DFT results

| Formula | Symmetry | System | Functional | Remark | Result | observed |
|---|---|---|---|---|---|---|
| NiPt3TiSi3 | No. 35 | - | r²SCAN | - | calculated band gap 0.00 eV | - |
| Y3Sc3RuBi2 | P31m | Cd substituting for Bi, 1 in 6 | PBEsol | - | substitution energy 1.70 eV | - |
| FeSi-type RuSi | - | substitutional sulfur on the ruthenium site (SRu), 1/16 substitution | PET-OMAD-S (machine-learned potential) | - | substitution energy 2.37 eV | - |
| 3R-MoS2 | R3m | Se substituting for Mo, 1 in 12 | HSE06+D3(BJ) | - | calculated widest gap near the Fermi level 0.655 eV; calculated gap between filled and empty levels 0.655 eV | - |
| ZrTa2AlC2 | No. 194 | substitutional hafnium on the zirconium site (HfZr), 1/8 substitution | PBEsol | - | density of states within about 0.4 eV of the Fermi level 0.283 states/eV per atom | - |
| TaMo6 | No. 148 | substitutional niobium on the tantalum site (NbTa), 1/5 substitution | HISS | - | density of states within about 0.4 eV of the Fermi level 0.377 states/eV per atom | - |
| YNiSn | P-62m | - | r²SCAN | - | volume 19.8 Å³/atom | YNiSn (Pnma): volume 20.23 Å³/atom (diffraction) |
| HfB12 | Fm-3m | (001) surface, 3.7 Å film | HSE06 | doubtful: it includes the strain energy of another functional's geometry | surface energy 4.09 J/m2 | - |
| Rb2CaSn | No. 63 | - | PET-OMAD-S (machine-learned potential) | - | shear modulus (Hill average) 2.78 GPa; Young's modulus (Hill average) 7.58 GPa; highest zone-centre vibration of the computed cell 225.3 cm⁻¹; Poisson's ratio (Hill average) 0.364; longitudinal speed of sound in a polycrystal 2.146 km/s; transverse speed of sound in a polycrystal 0.993 km/s | - |
| BaAsF (001) surface | No. 63 | 10.8-Å-thick slab | r2SCAN+SOC | doubtful | work function 2.79 eV | - |
| Ir3Rh15Al16Ga2 | No. 1 | middle pair | r2SCAN+SOC | - | density of states within about 0.4 eV of the Fermi level 0.331 states/eV per atom | - |
| Pd2NiF8 | C2/m | (100) surface, 13.4 Å film | PBEsol | not the ground state; doubtful | net moment 0.14 μB/atom | - |
| Cs2InCrI6 (110) surface | No. 225 | 12.5-Å-thick slab | HISS | not the ground state | net moment 0.30 μB/atom | - |
| post-perovskite MgSiO3 | - | substitutional rhenium on the magnesium site (ReMg), 16.7% Re substitution | r2SCAN+D3(BJ) | - | net spin moment of the cell 1 μB; largest spin moment on one atom 0.604 μB | - |
| Sc6ZnAl5 | Cmmm | (010) surface, 14.2 Å film | PBEsol | - | surface energy 1.46 J/m2 | - |
| TiSi3TaC5 | No. 156 | substitutional tungsten on the tantalum site (WTa), 1/4 substitution | PBEsol | - | substitution energy 0.71 eV | - |